Calculated properties

crystal	space group	system	method	mean atomic volume [Å^3/atom]	lab value
cubic gold vanadium telluride Au3VTe4	P-43m, No. 215	-	DFT (LDA)	28	-
monoclinic Ca2Cu4Te3Se	Cm, No. 8	-	SevenNet-l3i5+D3(BJ) (machine-learned potential)	22	-
tetragonal SrZn3In intermetallic	I4mm, No. 107	-	SevenNet-l3i5 (machine-learned potential)	23	-
triclinic MoOBr4	P1, No. 1	-	r2SCAN+D3(BJ)	26	-
tetragonal Sr4ZnIn intermetallic	P4/mmm, No. 123	-1.2% uniaxial strain along [001]	SevenNet-0 (machine-learned potential)	40	-
tetragonal calcium tungsten oxide CaWO4	I41/a, No. 88	at 6 GPa	DFT-HSE06	12	CaWO4 (I41/a) at ambient pressure: volume = 13.03 Å³/atom (diffraction)
BeGaAlSe4	I-4	+1.6% biaxial strain in the (001) plane	r2SCAN+D3(BJ)	22	-
ZrRuCoGa	F-43m	-	DFT-HSE06	14	-
BaAg3In	I4mm	-	DFT (LDA)	24	-
cubic Mg3Al intermetallic	Fm-3m, No. 225	-	MACE-MPA-0 (machine-learned potential)	21	-
rhombohedral indium aluminum phosphide InAl4P5	R3m, No. 160	-	r2SCAN+D3(BJ)	21	-
tetragonal Ag2ZnSiTe4	I-42m, No. 121	-	DFT-HSE06	30	-